First-principles data

- intermetallic IrRh2CoAl4 (R-3m, #166): r2SCAN unit-cell edge length a 4.170 Å, unit-cell edge length c 20.45 Å, theoretical density 9.135 g/cm³, average nearest-neighbour interatomic distance 2.508 Å
- intermetallic Mg2Ni2Al (Immm, #71): r2SCAN unit-cell edge length a 3.825 Å, unit-cell parameter b 5.108 Å, unit-cell edge length c 7.705 Å, theoretical density 4.257 g/cm³, average nearest-neighbour interatomic distance 2.485 Å, minimum first-shell distance around Al 2.347 Å
- Pt2SnGeSe2 (P21, #4), -4.5% biaxial strain in the (001) plane: HSE06 unit-cell edge length a 5.881 Å, unit-cell parameter b 5.853 Å, unit-cell edge length c 6.392 Å, theoretical density 11.17 g/cm³, average nearest-neighbour interatomic distance 2.464 Å, minimum first-shell distance around Pt 2.439 Å
- intermetallic Mn2Fe3Al4 (P-3m1, #164), at 12 GPa: PBEsol unit-cell edge length a 3.990 Å, unit-cell edge length c 7.265 Å, theoretical density 6.389 g/cm³, average nearest-neighbour interatomic distance 2.347 Å, minimum first-shell distance around Al 2.369 Å, d_max from Al to its first coordination shell 2.826 Å
- GaAlPAs (Pmm2), +1.5% biaxial strain in the (100) plane: PBEsol unit-cell edge length a 3.900 Å, unit-cell parameter b 3.993 Å, unit-cell edge length c 5.639 Å, theoretical density 3.831 g/cm³, average nearest-neighbour interatomic distance 2.407 Å, minimum first-shell distance around Ga 2.388 Å
- scandium gallium antimonide (Sc2GaSb) (Cmcm, #63), -2.4% uniaxial strain along [001]: r2SCAN unit-cell edge length a 4.200 Å, unit-cell parameter b 21.90 Å, unit-cell edge length c 3.927 Å, theoretical density 5.174 g/cm³, average nearest-neighbour interatomic distance 2.790 Å, d_max from Sc to its first coordination shell 3.227 Å
- beryllium cadmium sulfide (BeCd4S5) (I-4, #82), +2.25% biaxial strain in the (001) plane: HSE06 unit-cell edge length a 9.136 Å, unit-cell edge length c 5.526 Å, theoretical density 4.457 g/cm³, average nearest-neighbour interatomic distance 2.346 Å, minimum first-shell distance around Be 2.150 Å, d_max from Be to its first coordination shell 2.150 Å
- scandium(III) sulfide (Fddd, #70), +1.6% uniaxial strain along [001]: HSE06 unit-cell edge length a 7.376 Å, unit-cell parameter b 10.40 Å, unit-cell edge length c 22.44 Å, theoretical density 2.873 g/cm³, average nearest-neighbour interatomic distance 2.554 Å, minimum first-shell distance around Sc 2.546 Å [experiment: unstrained Sc2S3 (orthorhombic, Fddd): density = 2.91 g/cm³ (298 K)]
- ordered GaTe0.5Se0.5 (P63mc, #186): r2SCAN+D3(BJ) unit-cell edge length a 3.918 Å, unit-cell edge length c 16.52 Å, theoretical density 5.234 g/cm³, average nearest-neighbour interatomic distance 2.495 Å, minimum first-shell distance around Te 2.619 Å, d_max from Te to its first coordination shell 2.619 Å
- Sc4S3 (Cmmm), -3% biaxial strain in the (001) plane: r2SCAN unit-cell edge length a 7.023 Å, unit-cell parameter b 9.908 Å, unit-cell edge length c 3.727 Å, theoretical density 3.535 g/cm³, average nearest-neighbour interatomic distance 2.494 Å, minimum first-shell distance around S 2.477 Å
- D03 Cu3Al, +1% uniaxial strain along [111]: r2SCAN unit-cell edge length a 5.796 Å, theoretical density 7.423 g/cm³, average nearest-neighbour interatomic distance 2.503 Å, minimum first-shell distance around Cu 2.503 Å, d_max from Cu to its first coordination shell 2.530 Å, mean transverse normal strain -0.197 % [experiment: unstrained Cu3Al (Fe3Al type (D0_3), Fm-3m): a = 5.832 Å]
- iron niobium fluoride (FeNbF6) (Fm-3m, #225), at 3 GPa: r2SCAN unit-cell edge length a 7.917 Å, theoretical density 3.516 g/cm³, average nearest-neighbour interatomic distance 1.977 Å, minimum first-shell distance around Fe 1.982 Å, d_max from Fe to its first coordination shell 1.982 Å, volumetric strain -2.852 %
- Ge4Si5C3 (Pm, #6), at 12 GPa: r2SCAN unit-cell edge length a 5.999 Å, unit-cell parameter b 3.437 Å, unit-cell edge length c 8.486 Å, theoretical density 4.433 g/cm³, average nearest-neighbour interatomic distance 1.994 Å, minimum first-shell distance around C 1.865 Å
- copper cobalt gallium selenide (Cu2CoGaSe4) (Fmm2, #42), spins parallel: PBEsol unit-cell edge length a 7.732 Å, unit-cell parameter b 7.732 Å, unit-cell edge length c 10.95 Å, theoretical density 5.798 g/cm³, average nearest-neighbour interatomic distance 2.340 Å
- BaZrN2 (P4/nmm), +1.5% uniaxial strain along [001]: HSE06 unit-cell edge length a 4.134 Å, unit-cell edge length c 8.530 Å, theoretical density 5.846 g/cm³, average nearest-neighbour interatomic distance 2.247 Å, minimum first-shell distance around N 1.993 Å, d_max from N to its first coordination shell 2.200 Å [experiment: unstrained BaZrN2 (P4/nmm): a = 4.161, c = 8.392 Å (powder, diffraction)]
- K2SnSeTe (P21/m, #11), +1.5% uniaxial strain along [010]: HSE06 unit-cell edge length a 9.246 Å, unit-cell parameter b 4.552 Å, unit-cell edge length c 9.805 Å, theoretical density 3.330 g/cm³, average nearest-neighbour interatomic distance 2.950 Å, minimum first-shell distance around Se 2.579 Å
- tungsten ruthenium iridium oxide (WRuIr2O8) (Cmm2, #35), +2% uniaxial strain along [100]: r2SCAN unit-cell edge length a 6.584 Å, unit-cell parameter b 6.589 Å, unit-cell edge length c 6.118 Å, theoretical density 9.977 g/cm³, average nearest-neighbour interatomic distance 1.958 Å, minimum first-shell distance around Ru 1.959 Å
- La3TiSb5 (P63/mcm): r2SCAN unit-cell edge length a 9.642 Å, unit-cell edge length c 6.281 Å, theoretical density 7.049 g/cm³, average nearest-neighbour interatomic distance 3.043 Å, minimum first-shell distance around Sb 2.857 Å, d_max from Sb to its first coordination shell 3.586 Å [experiment: a = 9.532 Å (295 K, powder X-ray diffraction)]
- Mg2Hf2Pt4SbAs3 (C2): r2SCAN unit-cell edge length a 8.690 Å, unit-cell parameter b 12.39 Å, unit-cell edge length c 6.125 Å, theoretical density 10.81 g/cm³, average nearest-neighbour interatomic distance 2.650 Å, lattice angle β of the conventional cell 134.4 degrees
- scandium silver sulfide (Sc5AgS8) (F-43m, #216), -1% biaxial strain in the (111) plane: HSE06 unit-cell edge length a 10.70 Å, theoretical density 3.193 g/cm³, average nearest-neighbour interatomic distance 2.491 Å, minimum first-shell distance around Sc 2.459 Å, d_max from Sc to its first coordination shell 2.659 Å, (111) out-of-plane strain 0.949 %
- sodium manganese bismuth oxide (Na3Mn2BiO6) (C2, #5): r2SCAN unit-cell edge length a 5.798 Å, unit-cell parameter b 9.325 Å, unit-cell edge length c 5.830 Å, theoretical density 5.489 g/cm³, average nearest-neighbour interatomic distance 2.065 Å, lattice angle β of the conventional cell 111.8 degrees
- cobalt titanium sulfide (CoTi2S4) (C2/m, #12), at 4 GPa: r2SCAN unit-cell edge length a 12.33 Å, unit-cell parameter b 3.329 Å, unit-cell edge length c 5.756 Å, theoretical density 4.469 g/cm³, average nearest-neighbour interatomic distance 2.314 Å, minimum first-shell distance around Ti 2.383 Å [experiment: CoTi2S4 (C2/m): b = 3.404 Å (neutron powder diffraction, on the paper's own axes)]
- silver aluminum gallium oxide (Ag2AlGaO4) (R-3m, #166): HSE06 unit-cell edge length a 2.942 Å, unit-cell edge length c 36.92 Å, theoretical density 6.776 g/cm³, average nearest-neighbour interatomic distance 1.994 Å
- barium manganese germanide (BaMn2Ge2) (I4/mmm, #139), +1% biaxial strain in the (001) plane: PBEsol unit-cell edge length a 4.069 Å, unit-cell edge length c 12.26 Å, theoretical density 6.425 g/cm³, average nearest-neighbour interatomic distance 2.598 Å, minimum first-shell distance around Ge 2.400 Å, d_max from Ge to its first coordination shell 2.400 Å [experiment: unstrained BaMn2Ge2 (I4/mmm): a = 4.47, c = 10.99 Å]